First-principles data

Crystal, Symmetry, System, Method, Result, measured
NaCu₂(SeO₄)₂(OH)₂, C2/m, -, r2SCAN, theoretical smallest direct gap 0.70 eV, -
rhombohedral LaOF, -, -, GW (G0W0@r2SCAN), theoretical smallest direct gap 6.56 eV; theoretical E_gap with SO coupling 6.56 eV; theoretical lowest direct energy gap with spin–orbit effects 6.56 eV, -
Na2CrUS4, P2/m, -, HSE06, theoretical smallest direct gap 1.47 eV, -
Ca₅BiP₂, I4/mcm, -, HSE06, theoretical smallest direct gap 0.97 eV; theoretical E_gap with SO coupling 0.74 eV, -
ordered Cd₀.₈Zn₀.₂O, R3m, -, GW (G0W0@HSE06), theoretical smallest direct gap 1.77 eV; theoretical E_gap with SO coupling 1.75 eV; theoretical lowest direct energy gap with spin–orbit effects 1.75 eV, "Cd0.8Zn0.2O (alloy, Fm-3m): optical gap 2.52 eV (film, Optical gap)"
AgVTeO₆, P-31c, -, GW (G0W0@HSE06), theoretical smallest direct gap 1.72 eV; theoretical E_gap with SO coupling 1.43 eV; theoretical lowest direct energy gap with spin–orbit effects 1.69 eV, -
Ag₂In₂Se₃S, C2, -, GW (G0W0@r2SCAN), theoretical smallest direct gap 1.36 eV; theoretical E_gap with SO coupling 1.34 eV; theoretical lowest direct energy gap with spin–orbit effects 1.34 eV, -
kesterite Cu₂ZnGeS₄, -, on the r2SCAN structure, G0W0@PBE, theoretical smallest direct gap 1.78 eV, "band gap 2.25 eV (single crystal, spectroscopic ellipsometry at room temperature)"